First-principles data

When lead diselenite (P2$_1$/c) is calculated with GGA-PBE, the computed band gap is 2.43 eV.
When stannite CZTS (+1.6% strain along [001], no Poisson relaxation) is calculated with LDA (remark: doubtful: the gap is so narrow that the bands may be crossed or inverted), the computed lowest direct bandgap is 0.087 eV.
Measurements on LiCuVO4 (Imma) find a saturation moment per atom of 0.1643 μB (single crystal, in a saturating field, along c, 1.3 K, pulsed-field magnetisation). We ran GGA-PBE on orthorhombic lithium copper vanadate and found that its net spin moment is 0.14 μB/atom.
We ran GGA-PBEsol on CoAgAl$_2$ (P4/mmm) and found that its lowest optical phonon frequency at Γ (imaginary shown as negative) is 90.86 1/cm.
When thallium bismuth selenide (R-3m) (-1.2% isotropic strain within the (0001) plane) is calculated with PET-OMAD-S (machine-learned potential), the volume per atom is 28.3 Å3/atom.
We ran r²SCAN on ordered In$_{0.5}$Ga$_{1.5}$O$_3$ (Cm) and found that its conduction-band effective mass is 0.23 m₀.
We ran PBEsol+U on a two-dimensional crystal of copper(II) chloride (uniaxial strain of +3% in the sheet plane, transverse to the shortest primitive vector, no Poisson relaxation) (remark: doubtful: it relaxed to a cell whose proportions differ from the given one's by over 8%) and found that its electron affinity χ is 6.04 eV.
When Cd2SSe (P3m1) is calculated with HSE, the computed band gap is 1.79 eV.
We ran WC on Cd3S2Te (P3m1) and found that its ΔH$_f$ is -0.50 eV/atom.
When BaSrPb$_2$O$_6$ (P4/mmm) is calculated with GGA-PBE (remark: doubtful: it includes the strain energy of another functional's geometry), the ΔH$_f$ is -1.53 eV/atom.
We ran HSE on a two-dimensional crystal of Hf$_2$N$_2$ClBr and found that its computed band gap is 3.21 eV.
When A15 V$_3$As (Pm-3n) (+1.5% isotropic strain within the (110) plane) is calculated with GGA-PBEsol, the ΔE vs. the undeformed cell is 6.477 meV per atom and the average in-plane stress (tensile positive) is 5.619 GPa.
We ran WC on Ba$_2$ZrTiO$_6$ (Amm2) and found that its computed lowest direct bandgap is 3.126 eV.
When SrGa$_2$Zn$_2$ (Imm2) is calculated with GGA-PBE, the electronic density of states near the Fermi level (within about 0.2 eV) is 0.354 states/eV per atom.
We ran GGA-PBE on Cu$_6$In$_3$Al$_2$GaO$_{12}$ (P-31m) (+2% isotropic strain within the (0001) plane) (remark: doubtful) and found that its strain perpendicular to the (0001) plane is -0.953 %.
We ran optB88-vdW on a two-dimensional crystal of ZrSSe (+3% in-plane biaxial strain) and found that its directional harmonic mean hole mass ⟨1/m$_h$*⟩⁻¹ is 0.226 m₀, its ΔE vs. the undeformed cell is 19.02 meV per atom and its average in-plane stress (tensile positive) is 2.365 N/m.
We ran optB86b-vdW on TaMoS$_2$Te$_2$ (P3m1) (+0.8% isotropic strain within the (0001) plane) and found that its electronic density of states near the Fermi level (within about 0.2 eV) is 0.586 states/eV per atom.
We ran MS2 on H-phase Ti$_2$AlC and found that its ΔH$_f$ is -0.74 eV/atom.
We ran GGA-PBEsol on W$_3$Mo$_3$B$_2$P$_2$ (Amm2) (-2% isotropic strain within the (001) plane) and found that its volume per atom is 12.4 Å3/atom.
When NbMoSe$_2$S$_2$ (P3m1) (ordered, space group P3m1, 20% unlike pairs) is calculated with PBE+D3(BJ), the computed band gap is 0.00 eV.
We ran GGA-PBEsol on Al$_3$PAsSb (Cm) (+4.5% isotropic strain within the (001) plane) and found that its unit-cell edge length a is 14.13 Å, its b-axis lattice constant is 4.263 Å, its c lattice constant is 5.559 Å, its calculated density is 3.394 g/cm³, its mean nearest-neighbour distance is 2.473 Å and its minimum distance from As to its nearest neighbors is 2.475 Å.
We ran WC on NbFeSb (F-43m) and found that its Hill-averaged shear modulus G$_H$ is 83.53 GPa, its isotropic Young's modulus in the Voigt–Reuss–Hill (VRH) scheme is 217.3 GPa, its C$_{11}$ is 337.1 GPa, its C$_{12}$ is 104.1 GPa and its C$_{44}$ is 66.67 GPa.
We ran rSCAN on CrFePtPd (Pmm2) and found that its ΔH$_f$ is -0.24 eV/atom.
When Y2O3 (cubic, Ia-3) is measured, the band gap is 5.6 eV. We ran GGA-PBEsol on yttria (Pccn) and found that its computed band gap is 3.12 eV.
In the lab, BaBrI (Pnma) shows a band gap of 5.58 eV (measured exciton peak). When BaBrI (F-43m) is calculated with GW (G0W0@PBEsol), the computed band gap is 6.01 eV.
When K$_2$AgAlCl$_6$ (Fm-3m) (-0.8% isotropic strain within the (001) plane) is calculated with HSE, the computed lowest direct bandgap is 3.626 eV.
We ran GGA-PBEsol on a sheet of MgCdBr4 (remark: without LO-TO splitting) and found that its highest Γ-point phonon frequency is 282 1/cm.
When ordered Ta$_{0.25}$Nb$_{0.75}$ (Fm-3m) is calculated with PET-OMat-S (machine-learned potential), the volume per atom is 18.3 Å3/atom.
When Cs$_4$HfTiCl$_{12}$ (R-3m) is calculated with GGA-PBEsol, the volume per atom is 30.0 Å3/atom.
We ran r²SCAN on a two-dimensional crystal of vanadium disulfide (+1% in-plane biaxial strain) and found that its electron affinity χ is 5.79 eV.
We ran HSE06@PBE on Al2TaNbO8 (Cm) (+1.5% biaxial strain in the (001) plane, other dimensions held) and found that its computed lowest direct bandgap is 5.778 eV.
When unstrained Cr3Te4 (monoclinic, C2/m) is measured, the saturation moment per atom is 0.986 μB. We ran GGA-PBE on monoclinic Cr$_3$Te$_4$ (-3% isotropic strain within the (010) plane) and found that its net spin moment is 1.42 μB/atom.